First-principles data

Crystal  Symmetry  measured  Functional  Computed E$_{gap}$ [eV]
ordered Zr$_{0.5}$Ti$_{0.5}$O$_2$  P2/c  Zr0.5Ti0.5O2 (alloy, Pbcn): band gap 3.65 eV (diffuse reflectance at room temperature)  GW (G₀W₀@r²SCAN)  4.96
PbAl2S4  I422  -  HSE06  3.04
AlNa$_3$O$_8$P$_2$  R3  -  PBEsol  4.93
B$_4$Fe$_2$Mo  Immm  -  r2SCAN  0.00